Calculated properties

[PET-OMAD-S (machine-learned potential)] Co2AlSn2 intermetallic in P-3m1, No. 164, (10-10) in-plane biaxial strain of +1%: volume = 16 Å³ per atom
[r2SCAN+SOC] RhGa2Al6 intermetallic in P-62m, No. 189: density of states within about 0.2 eV of the Fermi level = 0.252 states/eV per atom
[OFR2] LaAg7O12 (lanthanum silver oxide) in Im-3, No. 204: density of states within about 0.4 eV of the Fermi level = 0.330 states/eV per atom
[r2SCAN] Mn4Fe4Ni intermetallic in I4/mmm, No. 139 (remark: doubtful: it includes the strain energy of another functional's geometry): formation energy = 0.3 eV per atom
[r2SCAN] Pb3Au2Zn2P4 in P-3m1, +2.4% shear strain between [11-20] and [0001]: reflectance at 589 nm = 52.80 %, refractive index at 589 nm = 4.382, extinction coefficient at 589 nm = 2.859, refractive index at 193 nm = 1.093, extinction coefficient at 193 nm = 2.061
[SOGGA] ZnFeIr2 in Fm-3m: density of states within about 0.2 eV of the Fermi level = 0.522 states/eV per atom, mean Fermi velocity = 4.052 10⁵ m/s, spin polarisation near the Fermi level = 67.29 %, largest spin moment on one atom = 3.079 μB
[PET-OMat-S (machine-learned potential)] PbCd3SeTe3 in Pmm2, No. 25: lowest optical phonon at the zone centre (negative if imaginary) = 21.62 cm⁻¹
[PBEsol+DMFT] MgZrPd2 intermetallic in P4/mmm, No. 123: largest lasting moment of a d shell in the paramagnet = 0.011 μB, largest instantaneous moment of a d shell = 0.668 μB, mass enhancement of the quasiparticles = 1.007
[r2SCAN] SrCo2O3 (strontium cobalt oxide) in Cmmm, No. 65, strained +3.38% in shear between [001] and [010]: mean distance to the nearest neighbour = 1.982 Å, shortest distance from Sr to its first shell of neighbours = 2.626 Å, longest distance from Sr to its first shell of neighbours = 2.691 Å
[r2SCAN+D3(BJ)-ATM] BaOsF6 (barium osmium fluoride) in R-3m, No. 166, at 2.5 GPa (remark: doubtful: the result may have an error that comes from the set-up or the analysis): largest spin moment on one atom = 1.202 μB
[rev-vdW-DF2] Ge8H19AlCl2N2 in P21, No. 4: hole mass (harmonic mean over directions) = 2.398 m_e
[r2SCAN+D3(BJ)] InBi (indium bismuthide) in P-6m2, No. 187 (remark: doubtful: it relaxed to a cell whose proportions differ from the given one's by over 8%): volume = 29 Å³ per atom; vs experiment: InBi (P4/nmm): volume 29.88 Å³/atom (diffraction)